Sr3CaIr2O9 (P21/c): theory against experiment

Volume
- calculated, r²SCAN: 13.18 Å³/atom
- experiment: 13.20 Å³/atom (300 K, diffraction)